DFT results

Formula, Symmetry, Case, measured, Functional, Remark, Result
CoCuTiW, "Pm, no. 6", -, -, r2SCAN+rVV10, -, mean density of states in a window of roughly ±0.2 eV centred on EF 0.519 states/eV per atom; DOS spin polarization near EF 11.55 %; max. atomic spin moment ms 1.211 Bohr magnetons
HfNi2PdSi4, "Pm, no. 6", +1.2% [001] uniaxial strain, -, GGA-PBEsol, -, mean density of states in a window of roughly ±0.2 eV centred on EF 0.446 states/eV per atom; strain energy per atom 0.348 meV per atom; axial stress under uniaxial loading (tensile positive) 0.549 GPa
CoHf5Os4, "P4/mmm, no. 123", -, -, r²SCAN, -, mean density of states in a window of roughly ±0.2 eV centred on EF 0.315 states/eV per atom
Al3Si2Y2, "C2/m, no. 12", biaxially strained by -1.2% in the (100) plane, -, LDA, -, mean density of states in a window of roughly ±0.2 eV centred on EF 0.299 states/eV per atom
PdPtSi2, "P4mm, no. 99", +0.5% [100] uniaxial strain, -, LDA, -, mean density of states in a window of roughly ±0.2 eV centred on EF 0.206 states/eV per atom; average vF 7.141 10⁵ m/s
S2Se4Sn2Ta, "P3m1, no. 156", -, -, LDA, -, mean density of states in a window of roughly ±0.2 eV centred on EF 0.292 states/eV per atom
UAu2Si2, P4/nmm, -, "UAu2Si2 (tetragonal ThCr2Si2 type, I4/mmm): ordered moment 0.9 μB (single crystal, for U, 2 K, single-crystal neutron diffraction with bulk magnetization)", GGA-PBEsol, not the ground state, mean density of states in a window of roughly ±0.2 eV centred on EF 1.717 states/eV per atom; DOS spin polarization near EF 81.56 %; max. atomic spin moment ms 2.313 Bohr magnetons
Ca2Cd3Ga4Ni, "P-4m2, no. 115", -, -, GGA-PBEsol, doubtful, mean density of states in a window of roughly ±0.2 eV centred on EF 0.448 states/eV per atom
Al4CuNb5, "P4/mmm, no. 123", biaxially strained by +0.8% in the (110) plane, -, LDA, -, mean density of states in a window of roughly ±0.2 eV centred on EF 0.596 states/eV per atom
Al2CoFe2Ga2, "Fmmm, no. 69", "(001) biaxial strain, ε∥ = -4.5%, ε⊥ = 0", -, AM05, -, mean density of states in a window of roughly ±0.2 eV centred on EF 0.427 states/eV per atom
C3Ti2V2, "C2/m, no. 12", biaxially strained by -1.5% in the (001) plane, -, r²SCAN, -, mean density of states in a window of roughly ±0.2 eV centred on EF 0.391 states/eV per atom; strain energy per atom 7.669 meV per atom; mean in-plane normal stress in the tension-positive convention -7.549 GPa
CrB-type SiZr, -, -2% [001] uniaxial strain, -, GGA-PBEsol, -, mean density of states in a window of roughly ±0.2 eV centred on EF 0.263 states/eV per atom; average vF 5.054 10⁵ m/s; strain energy per atom 4.202 meV per atom; axial stress under uniaxial loading (tensile positive) -4.049 GPa
Ga2NTi6, "Fm-3m, no. 225", -, -, HSE, -, mean density of states in a window of roughly ±0.2 eV centred on EF 0.979 states/eV per atom
ScZrCoSi2, C2/m, -, -, HSE, -, mean density of states in a window of roughly ±0.2 eV centred on EF 0.269 states/eV per atom
Cd5Sc4Ta, "P4/mmm, no. 123", -, -, WC, -, mean density of states in a window of roughly ±0.2 eV centred on EF 0.965 states/eV per atom
Al6CoLa, "P4/mmm, no. 123", -, -, r2SCAN+SOC, -, mean density of states in a window of roughly ±0.2 eV centred on EF 0.392 states/eV per atom
CuIn3Sc2, "P3m1, no. 156", -, -, r²SCAN, -, mean density of states in a window of roughly ±0.2 eV centred on EF 0.219 states/eV per atom; arithmetic mean of the Voigt and Reuss shear moduli 44.15 GPa; Hill-averaged Young's modulus 110.6 GPa; C11 143.4 GPa; C12 66.22 GPa; C13 39.55 GPa
B2Nb3Sn2Ti, "P3m1, no. 156", -, -, HISS, -, mean density of states in a window of roughly ±0.2 eV centred on EF 0.365 states/eV per atom
Cu5GaZn2, "I4/mmm, no. 139", +3.6% [110] uniaxial strain, -, v2-sregTM, -, mean density of states in a window of roughly ±0.2 eV centred on EF 0.271 states/eV per atom
MnCoAl2, P4/mmm, -, -, HLE17, -, mean density of states in a window of roughly ±0.2 eV centred on EF 0.533 states/eV per atom; average vF 4.631 10⁵ m/s; DOS spin polarization near EF -25.43 %; max. atomic spin moment ms 3.204 Bohr magnetons
GePd2, "P4/nmm, no. 129", biaxially strained by -2.4% in the (001) plane, -, GGA-PBEsol, -, mean density of states in a window of roughly ±0.2 eV centred on EF 0.175 states/eV per atom; strain energy per atom 15.40 meV per atom; mean in-plane normal stress in the tension-positive convention -7.108 GPa
As4Au3Ca2, "P4mm, no. 99", -, -, BLYP, -, mean density of states in a window of roughly ±0.2 eV centred on EF 0.450 states/eV per atom
GeLi8, "I4/mmm, no. 139", -, -, r²SCAN, -, mean density of states in a window of roughly ±0.2 eV centred on EF 0.296 states/eV per atom
Au, Im-3m, -, -, SCAN+rVV10, -, mean density of states in a window of roughly ±0.2 eV centred on EF 0.266 states/eV per atom; average vF 14.74 10⁵ m/s
Ba3Ga2Ge2, Immm, on the lattice of Ba3Al2Ge2, -, LDA, -, mean density of states in a window of roughly ±0.2 eV centred on EF 0.408 states/eV per atom
AlMoNiTa, "F-43m, no. 216", +1.5% [001] uniaxial strain, -, r²SCAN, -, mean density of states in a window of roughly ±0.2 eV centred on EF 0.355 states/eV per atom; average vF 2.173 10⁵ m/s; strain energy per atom 2.110 meV per atom; axial stress under uniaxial loading (tensile positive) 3.030 GPa
InNi4Pt, "P-6m2, no. 187", -, -, LDA, doubtful: the smearing may have much effect on the result, mean density of states in a window of roughly ±0.2 eV centred on EF 1.667 states/eV per atom; max. atomic spin moment ms 0.001 Bohr magnetons
Al4Co3Cu, "P2/m, no. 10", +2.4% [001] uniaxial strain, -, mBEEF, -, mean density of states in a window of roughly ±0.2 eV centred on EF 0.474 states/eV per atom; strain energy per atom 5.137 meV per atom; axial stress under uniaxial loading (tensile positive) 5.967 GPa
Ta2Ir3Co3, Pm, on the lattice of Mo2Ir3Co3, -, r²SCAN, "doubtful: the cells may be in different spin or electronic states, so their differences needn't come from the stated change", mean density of states in a window of roughly ±0.2 eV centred on EF 0.601 states/eV per atom
CoFeIP, -, "two-dimensional (2D) nanosheet, +3% equibiaxial in-plane strain", -, rSCAN, -, mean density of states in a window of roughly ±0.2 eV centred on EF 0.714 states/eV per atom
Ti2Ir, I4/mcm, -, -, vdW-DF2, -, mean density of states in a window of roughly ±0.2 eV centred on EF 1.307 states/eV per atom
Cd4PbTe5, R-3m, at 1.5 GPa, -, GGA-PBEsol, doubtful, mean density of states in a window of roughly ±0.2 eV centred on EF 0.298 states/eV per atom